First-principles data

Crystal; Space group; System; Method; Remark; Result; measured
monoclinic BaSr2O3; C2/m, monoclinic; -; HSE06; -; theoretical band-gap energy 4.22 eV; -
trigonal Cd3SeTe2; P-3m1, trigonal; -; BLYP; -; theoretical band-gap energy 0.00 eV; -
orthorhombic CS2; Cmce, orthorhombic; -; rVV10; doubtful; electron band mass 0.92 m_0; -
orthorhombic Cu2GeSTe2; Imm2, orthorhombic; sheared by +2.25% between the [100] and [010] axes; r2SCAN; -; "mean distance to the closest neighbouring atom 2.386 Å; shortest center-to-vertex distance in the Te coordination polyhedron 2.547 Å; longest Te–neighbour distance in the first coordination sphere 2.618 Å"; -
tetragonal FeGaO4; I41md, tetragonal; -; HSE06; -; "theoretical minimum direct energy gap 1.216 eV; largest local magnetic moment (spin contribution) 2.624 Bohr magnetons"; -
trigonal Ba2GeTe3; P-3m1, trigonal; -; LDA; -; "elastic stiffness c13 37.56 GPa; elastic stiffness c33 66.37 GPa; elastic stiffness c44 38.64 GPa; Poisson's ratio (Voigt–Reuss–Hill average) 0.285; polycrystalline longitudinal elastic wave velocity v_l 3.584 km s⁻¹; polycrystalline transverse sound velocity 1.964 km s⁻¹"; -
rhombohedral ScPd2Ga4; R-3m, rhombohedral; uniaxial strain ε = -1% along [11-20]; HSE12s; -; "near-Fermi-level density of states (DOS, window half-width ≈ 0.2 eV) 0.292 states/eV per atom; elastic strain energy 0.533 meV per atom; stress along the uniaxial loading direction (positive for tension) -1.059 GPa"; -
trigonal NaFeAlH6; P312, trigonal; under biaxial strain of +1.5% in the (0001) plane; GLLB-SC; doubtful; direction-averaged hole mass m_h (harmonic mean) 8.173 m_0; -
monoclinic Au4CoSn2S7; C2, monoclinic; -; MACE-MPA-0 (machine-learned potential); "not the ground state; without LO-TO splitting"; highest Γ-point phonon frequency 353 cm⁻¹; -
hexagonal ordered Hg0.5Zn0.5S0.5Se0.5; P63mc, hexagonal; -; HSE06; -; theoretical band-gap energy 1.20 eV; -
CsVAs2O7; C2; -; PBEsol; -; largest local magnetic moment (spin contribution) 1.403 Bohr magnetons; -
monoclinic Ti4N3SO; Cm, monoclinic; under biaxial strain of -0.8% in the (001) plane; r2SCAN; -; "near-Fermi-level density of states (DOS, window half-width ≈ 0.2 eV) 0.380 states/eV per atom; elastic strain energy 2.161 meV per atom; average in-plane stress (σ_xx + σ_yy)/2 (tensile > 0) -3.409 GPa"; -
tetragonal YFeGa; P4/nmm, tetragonal; under biaxial strain of -2% in the (110) plane; PBEsol; -; average volume per atom 17.7 Å^3/atom; -
cubic SnTe; Pm-3m, cubic; -; MS2; -; "near-Fermi-level density of states (DOS, window half-width ≈ 0.2 eV) 0.708 states/eV per atom; average Fermi velocity 7.642 10⁵ m/s"; -
CsIn4I5; R-3m; -; PBEsol; -; B_0 16 GPa; -
rhombohedral MgHg2Be2Te5; R3m, rhombohedral; at a pressure of 2 GPa; PBEsol; -; theoretical minimum direct energy gap 0.667 eV; -
trigonal CoPt2Cu2; P-3m1, trigonal; -; AM05; -; theoretical band-gap energy 0.00 eV; -
IrCuZnGa; I-4m2; -; PBEsol; -; average volume per atom 13.2 Å^3/atom; -
hexagonal Cu3Sn; P63/mmc, hexagonal; under biaxial strain of +1.2% in the (11-20) plane; r2SCAN; doubtful; near-Fermi-level density of states (DOS, window half-width ≈ 0.2 eV) 0.277 states/eV per atom; -
monoclinic Sr2SnPbO6; C2/m, monoclinic; -; MACE-MPA-0 (machine-learned potential); without LO-TO splitting; highest Γ-point phonon frequency 650 cm⁻¹; -
orthorhombic Fe3Pd; Immm, orthorhombic; -; WC; doubtful: it includes the strain energy of another functional's geometry; formation energy from the elements 0.06 eV atom⁻¹; -
trigonal NpH3; P-3m1, trigonal; under biaxial strain of +1.2% in the (0001) plane; HSE06; doubtful: the result may have an error that comes from the set-up or the analysis; largest local magnetic moment (spin contribution) 2.833 Bohr magnetons; -
cubic Pt2Cu; Fd-3m, cubic; -; r2SCAN; -; theoretical band-gap energy 0.00 eV; -
TlYbSe2; P63/mmc; on the lattice of CsYbSe2; HSE06; 4f levels left out; theoretical band-gap energy 1.59 eV; -
L12 ZrIr3; Pm-3m; at 2 GPa; PBEsol; -; average volume per atom 15.1 Å^3/atom; ZrIr3 (Pm-3m) at ambient pressure: volume 15.33 Å³/atom (diffraction)
triclinic Cu2ZnGeS3Te; P1, triclinic; ordering with P1 symmetry, 42% of pairs unlike; PET-OMat-S (machine-learned potential); -; formation energy from the elements -0.36 eV atom⁻¹; -
C26H16Te2; P2/c; -; r2SCAN+D3(BJ); -; "density ρ 1.932 g/cm³; mean distance to the closest neighbouring atom 1.200 Å; a 18.31 Å; length of lattice vector b 6.336 Å; unit-cell edge length c 8.837 Å; β (conventional cell) 101.9 °"; -
C12H16Cl2AuN4O8; P-1; -; HSE06+D3(BJ); -; near-Fermi-level density of states (DOS, window half-width ≈ 0.4 eV) 0.066 states/eV per atom; -
V2AlC MAX phase; P63/mmc, hexagonal; under biaxial strain of -2.4% in the (11-20) plane; revTPSS; -; theoretical band-gap energy 0.00 eV; unstrained V2AlC (MAX phase, P63/mmc): band gap 0 eV (a metal, no gap)
Zr2TaMn3; P4/mmm; +1.6% uniaxial strain along [001]; PBEsol; doubtful; magnetic moment 0.16 μB/atom; -
monoclinic CoPd2Ni6; C2/m, monoclinic; -; PBEsol; -; average volume per atom 11.4 Å^3/atom; -
orthorhombic LaY2RhPd2Al3; Amm2, orthorhombic; fixed LaY2RhPd2Sn3 cell; r2SCAN; -; "mean distance to the closest neighbouring atom 2.818 Å; average of the 12 shortest interatomic distances from the Al site 3.133 Å"; -